Calculated properties

ordered Ba0.5Sr0.5HfO3 [Fm-3m] by MS1 => mean atomic volume 14.2 Å³ per atom
Nb2MnIn [P4/mmm], -1% biaxial strain in the (001) plane by GGA-PBEsol => mean atomic volume 16.4 Å³ per atom
bismuth monotelluride [F-43m] by r²SCAN => mean atomic volume 46.4 Å³ per atom [expt.: BiTe (P-3m1): volume 33.94 Å³/atom (diffraction)]
TiMoCo6 [P-6m2] by EAM (force field) => mean atomic volume 12.4 Å³ per atom
Ag2In2S3Te [C2] by GGA-PBEsol => mean atomic volume 25.8 Å³ per atom
MgPd2Ga [Fm-3m] by LAK => mean atomic volume 15.7 Å³ per atom
Mg4CdZnS6 [P2/m], at 8 GPa by SevenNet-l3i5 (machine-learned potential) => mean atomic volume 16.6 Å³ per atom
ordered Sn0.5Si3.5Ge3C [R3m], +1.6% biaxial strain in the (0001) plane by PET-OMat-S (machine-learned potential) => mean atomic volume 20.2 Å³ per atom
MgNi5Al2 [I4/mmm] by GGA-PBEsol => mean atomic volume 11.7 Å³ per atom
Ti3V3C4 [P3m1] by HSE => mean atomic volume 11.2 Å³ per atom
C4H8N2S2 [C2/c], at 6 GPa by PET-MAD-S 1.6+D3(BJ) (machine-learned potential) => mean atomic volume 7.5 Å³ per atom [expt.: C4H8N2S2 (C2/c) at ambient pressure: volume 9.57 Å³/atom (273 K, diffraction)]
PbCdSn4S6 [P2/m], at 2 GPa by optPBE-vdW => mean atomic volume 24.3 Å³ per atom
Cu9Hg2Ge [P4/mmm] by MACE-MPA-0 (machine-learned potential) => mean atomic volume 13.8 Å³ per atom
hydrogen chloride [Fm-3m], at 1.5 GPa by rev-vdW-DF2 => mean atomic volume 11.2 Å³ per atom [expt.: HCl (Cmc21) at ambient pressure: volume 19.77 Å³/atom (diffraction)]
SrRh6Sn3Bi [P-6m2] by GGA-PBEsol => mean atomic volume 18.6 Å³ per atom
TiPt2Al4 [R-3m] by MACE-MPA-0 (machine-learned potential) => mean atomic volume 15.9 Å³ per atom
1T-Nb2CS2 [P-3m1], at 1 GPa by r2SCAN+D3(BJ) => mean atomic volume 15.7 Å³ per atom [expt.: Nb2CS2 (P-3m1) at ambient pressure: volume 15.82 Å³/atom (diffraction)]
B3N2P [Fmm2] by PET-OMat-S+D3(BJ) (machine-learned potential) => mean atomic volume 11.3 Å³ per atom
C4H7BrINS2 [Cc], -4.5% uniaxial strain along [100] by rVV10 => mean atomic volume 13.8 Å³ per atom [expt.: unstrained C4H7BrINS2 (Cc): volume 14.56 Å³/atom (293 K, diffraction)]
WHfS2Te2 [P-3m1], at 4.5 GPa by rev-vdW-DF2 => mean atomic volume 20.6 Å³ per atom
BeAu2F4 [I-42m] by GGA-PBEsol => mean atomic volume 14.4 Å³ per atom
TaRu [P4/mmm] by LDA => mean atomic volume 15.2 Å³ per atom [expt.: volume 15.79 Å³/atom (diffraction)]
ordered Sn0.75Si0.25 [Imm2] by GFN1-xTB (tight binding) => mean atomic volume 29.2 Å³ per atom
brannerite-type zinc metavanadate by LDA => mean atomic volume 10.4 Å³ per atom [expt.: ZnV2O6 (C2): volume 11.07 Å³/atom (diffraction)]